Within PBEsol, CoIr$_{4}$Zn (P4/mmm) (at the lattice parameters of CoPt$_{4}$Zn) is found to have a calculated band gap of 0.00 eV.
RbInAs (C2/m) was studied in LDA, where its calculated smallest direct gap equals 0.525 eV.
hydrogen bromide phase III (Cmc2$_{1}$) (-1.2% (001) biaxial strain) was studied in HSE06@PBE, where its calculated band gap equals 5.84 eV.
Within PBEsol, HfNb2CrC4 (C2/m) is found to have a lowest optical phonon at the zone centre (negative if imaginary) of 114.5 cm⁻¹.
Within PET-OMAD-S (machine-learned potential), NbPtAl (P-62m) is found to have an energy of formation of -0.65 eV per atom.
Within HSE06, Ba$_{4}$Sr$_{3}$MgGe$_{4}$ (Pm) (+2.25% (001) biaxial strain) is found to have a calculated band gap of 0.54 eV.
Within SG4, NbCu$_{6}$Al$_{5}$ (Cmmm) is found to have a volume of 13.4 Å³ per atom.
cubic potassium magnesium trichloride was studied in SevenNet-l3i5 (machine-learned potential), where its volume equals 25.4 Å³ per atom.
Within PBEsol+U, delafossite ScCuO2 (R-3m) is found to have a volume of 12.6 Å³ per atom. Measurements on it find a volume of 12.75 Å³/atom (diffraction).
NiZn2Ga (P63/mmc) was studied in OFR2, where its energy of formation equals -0.23 eV per atom.
Within rev-vdW-DF2, Rh$_{4}$CuAl$_{5}$ (P4/mmm) (remark: doubtful: it includes the strain energy of another functional's geometry) is found to have an energy of formation of -0.90 eV per atom.
Within PBEsol, Ni$_{4}$S (I-42m) (at the lattice parameters of Pd$_{4}$S) is found to have a net moment of 0.32 μB per atom.